We ran r²SCAN on LaFe2P2 (I4/mmm) and found that its N(E) within ~0.2 eV of EF is 0.694 states/eV per atom. When titanium aluminide (Cmmm, #65) (cell parameters taken from MoAl) is calculated with rev-vdW-DF2 (remark: without LO-TO splitting), the maximum zone-center phonon frequency (no LO-TO splitting) is 375 cm⁻¹. When ordered AlSb₀.₂₅P₀.₂₅As₀.₅ (Pm, #6) is calculated with GGA-PBE, the harmonic average of the effective mass of holes over crystal directions is 0.238 m_e. When tantalum niobium vanadium nitride (TaNb₂V₂N₅) (R3m, #160) (6 GPa) is calculated with GGA-PBE, the change in cell volume is -1.853 %. When Pt3Cd3Sn2 (Pm) (-3% biaxial strain in the (001) plane) is calculated with GGA-PBEsol, the mean atomic volume is 19 A^3/atom. We ran r²SCAN on ordered Ge₀.₅Sn₀.₅S₂ (I-4, #82) and found that its formation energy is -0.4 eV atom⁻¹. We ran r2SCAN+rVV10+SOC on rock-salt lead selenide (Fm-3m, #225) (rock-salt (B1) input geometry) and found that its formation energy is -0.6 eV atom⁻¹. As measured, it has a formation enthalpy of -24.6 kcal/mol, or -0.533 eV/atom (298 K). When LiZnF3 (Cmcm) (at 8 GPa) is calculated with revPBE, the computed smallest direct gap is 4.999 eV. We ran LDA on a free-standing 2D crystal of ordered W₀.₅Mo₀.₅S₁.₅Se₀.₅ (uniaxial ΔL/L0 = +0.8% along the in-plane direction orthogonal to a shortest lattice vector) and found that its computed electronic band gap is 1.6 eV. We ran WC on antifluorite magnesium plumbide and found that its longitudinal wave velocity of the polycrystalline aggregate is 3.660 km s⁻¹, its S-wave velocity of the polycrystalline material is 2.115 km s⁻¹ and its elastic Debye temperature θD is 234.5 K. When it is measured, the Debye temperature is 275 K (from elastic constants, from measured elastic constants). When β-cristobalite silica (I-42d, #122) (+0.5% isotropic strain within the (001) plane) is calculated with BKS (force field) (remark: doubtful), the mean atomic volume is 17 A^3/atom. In experiments on unstrained SiO2 (P3121), the volume is 12.56 Å³/atom (diffraction). When HgMgSe2 (P3m1) (P3m1 order with 12% unlike pairs) is calculated with MS2 (remark: doubtful: it includes the strain energy of another functional's geometry), the energy difference ΔE with respect to the P63mc ordered configuration is -2.745 meV atom⁻¹. When strontium iron vanadium oxide (Sr₂FeVO₆) (P4/mmm, #123) (16 GPa) is calculated with LDA, the magnetization M is 0.3 μB per atom. We ran GGA-PBEsol on intermetallic Co₄PtNi₂Al (R-3m, #166) and found that its magnetization M is 0.8 μB per atom. We ran GGA-PBEsol on intermetallic Rh₃Co₇ (P3m1, #156) (+2% isotropic strain within the (0001) plane) and found that its N(E) within ~0.2 eV of EF is 1.136 states/eV per atom, its spin polarisation of the electronic states near the Fermi level is -22.36 %, its maximum site-projected spin moment is 1.772 Bohr magnetons and its average in-plane stress (tensile positive) is 9.395 GPa. We ran GGA-PBEsol on Ga5AlP2As4 (R3) (at 2 GPa) and found that its a-axis length is 6.764 Å, its unit-cell edge length c is 19.33 Å, its D_calc is 4.797 g/cc, its mean nearest-neighbour distance is 2.377 Å, its smallest first-neighbour distance of gallium is 2.352 Å and its longest Ga–X distance (X = first-shell neighbor) is 2.442 Å. When zinc-blende tantalum carbide is calculated with GGA-PBE, the mean atomic volume is 14 A^3/atom. In experiments on TaC (Fm-3m), the volume is 11.04 Å³/atom (diffraction). We ran r²SCAN on ruthenium cobalt silicide (RuCoSi₂) (P2₁, #4) (-4.5% isotropic strain within the (001) plane) and found that its N(E) within ~0.2 eV of EF is 0.632 states/eV per atom. When scandium aluminum nitride (ScAl₂N₃) (Cmc2₁, #36) is calculated with GGA-PBEsol, the mean atomic volume is 12 A^3/atom. When intermetallic WCo₃ (Pmmm, #47) (FM ordering) is calculated with GGA-PBE, the magnetization M is 0.6 μB per atom. When Zr2Si3C3Sn2 (P3m1) (at 2 GPa) is calculated with optB88-vdW, the N(E) within ~0.2 eV of EF is 0.539 states/eV per atom. We ran PET-OMAD-S+D3(BJ) (machine-learned potential) on indium gallium antimonide (InGa₂Sb₃) (I-4m2, #119) (-1.2% isotropic strain within the (100) plane) (remark: without LO-TO splitting) and found that its maximum zone-center phonon frequency (no LO-TO splitting) is 223 cm⁻¹. We ran r²SCAN on molybdenum (9 GPa) and found that its N(E) within ~0.2 eV of EF is 0.568 states/eV per atom and its average Fermi velocity is 8.493 10⁵ m/s. We ran AM05 on NbN (P63/mmc) (on the lattice of HfN) and found that its N(E) within ~0.2 eV of EF is 0.312 states/eV per atom.